Calculations on cubic Ba₂ZnSO₆ (Fm3̄m, #225) with MACE-MPA-0 (machine-learned potential) yield an average volume per atom of 12.5 Å^3/atom.

Calculations on tetragonal ordered InP₀.₅Sb₀.₅ (P4̄m2, #115) (P4̄m2 ordering, 50% unlike pairs) with DFT-PBE yield a calculated density of 5.096 g/cm³, a mean nearest-neighbour distance of 2.692 Å, a lattice constant a of 4.455 Å and a lattice parameter c of 25.11 Å.

Calculations on Heusler Co₂MnGa (Fm3̄m, #225) with DFT-r2SCAN yield a net magnetic moment μ of 1.09 μ_B/atom. When it is measured, the saturation moment per atom is 1.012 μB (L21 full Heusler (Cu2MnAl type), magnetometry).

With PBE+D3(BJ), we obtain for tetragonal HgZnSiSe₂S₂ (P4̄, #81) ((110) biaxial strain, ε_∥ = +3%, ε_⊥ = 0) a CBM effective mass of 0.19 m0.

With DFT-PBEsol, we obtain for orthorhombic KAg₂I₃ (Cmcm, #63) a calculated density of 4.879 g/cm³, a mean nearest-neighbour distance of 2.950 Å, a lattice constant a of 10.81 Å, a b lattice parameter of 14.11 Å, a lattice parameter c of 5.673 Å and a mean distance d_avg of the 8 nearest atoms from the K site of 3.724 Å.

Calculations on monoclinic KNaH₂O₂ (Pm, #6) with DFT-PBEsol (remark: doubtful) yield a hole eff. mass (directional harmonic avg.) of 1.596 m0.

Calculations on monoclinic SnSi₂O₆ (C2, #5) (lattice fixed to that of GeSi₂O₆) with DFT-PBEsol yield a CBM effective mass of 0.52 m0.

With revPBE+D3(BJ), we obtain for monoclinic P₂Se₃ (P2₁/c, #14) (under uniaxial strain of +2.4% in the [100] direction, other dimensions fixed) a calculated band-gap energy of 0.76 eV.

Calculations on monoclinic ordered Si₀.₅Ge₀.₅ (Cm, #8) (lattice fixed to that of SiSn) with DFT-PBEsol (remark: doubtful) yield a density of electronic states g(E) within roughly 0.2 eV on either side of the Fermi level of 0.046 states/eV per atom.

With PBEsol+U, we obtain for monoclinic BaSrTi₂O₆ (Pm, #6) (remark: doubtful) an average volume per atom of 12.4 Å^3/atom.

With DFT-PBEsol, we obtain for tetragonal V₂Se₅ (I4/mmm, #139) a lowest optical phonon frequency at Γ (imaginary shown as negative) of -43.68 cm⁻¹.

Calculations on rhombohedral Rb₂Sn₂O₃ (R3̄m, #166) with SevenNet-0 (machine-learned potential) yield an average volume per atom of 24.9 Å^3/atom. Experimentally, it has a volume of 23.07 Å³/atom (diffraction).

Calculations on tetragonal La₂PbGeO₆ (I4/m, #87) with MACE-MPA-0 (machine-learned potential) (remark: without LO-TO splitting) yield a highest phonon wavenumber at q = 0 (without LO–TO splitting) of 646 cm⁻¹.

With EAM (force field), we obtain for orthorhombic Fe₂PtNi (Cmmm, #65) an average volume per atom of 11.8 Å^3/atom.

With DFT-r2SCAN, we obtain for tetragonal Li₂BiNbO₆ (P4/m, #83) a calculated density of 5.685 g/cm³, a mean nearest-neighbour distance of 2.070 Å, a lattice constant a of 5.479 Å, a lattice parameter c of 4.006 Å and a mean distance d_avg of the 6 nearest atoms from the Bi site of 2.054 Å.

With DFT-PBE, we obtain for orthorhombic HfZrNb₂O₈ (C222, #21) (remark: doubtful) a density of electronic states g(E) within roughly 0.4 eV on either side of the Fermi level of 0.524 states/eV per atom.

Calculations on trigonal ordered AlP₀.₅As₀.₅ (P3m1, #156) (shear strain of +1.2% between the [11̄00] and [0001] directions) with DFT (LDA) yield a calculated E_g (direct) of 1.931 eV.

Calculations on Mn2IrNi (C2/m) with r2SCAN+rVV10 yield a density of electronic states g(E) within roughly 0.4 eV on either side of the Fermi level of 0.778 states/eV per atom and a maximum local spin moment of 3.282 μB.

Calculations on β-tin Si (I4₁/amd, #141) (ε_[110] = -2.4%, uniaxial) with PET-OMAD-S (machine-learned potential) yield a lowest optical phonon frequency at Γ (imaginary shown as negative) of 144.1 cm⁻¹.

Calculations on rock-salt PbSe (Fm3̄m, #225) with DFT-r2SCAN yield an average volume per atom of 29.4 Å^3/atom. In experiments on it, the volume is 28.45 Å³/atom (120 K, diffraction).

With DFT-PBEsol, we obtain for rhombohedral YAlS₃ (R32, #155) an average volume per atom of 20.8 Å^3/atom.

With DFT-PBE, we obtain for orthorhombic Sr₂PbO₃ (Immm, #71) a density of electronic states g(E) within roughly 0.2 eV on either side of the Fermi level of 0.152 states/eV per atom.

Calculations on CuMnCl4 (Cmmm) with DFT-PBE (remark: doubtful: it relaxed to a cell whose proportions differ from the given one's by over 8%) yield a formation energy per atom of -0.88 eV/atom.

With DFT-PBEsol, we obtain for tetragonal ordered Hf₀.₂₅Zr₀.₇₅O₂ (P4̄m2, #115) a CBM effective mass of 0.83 m0.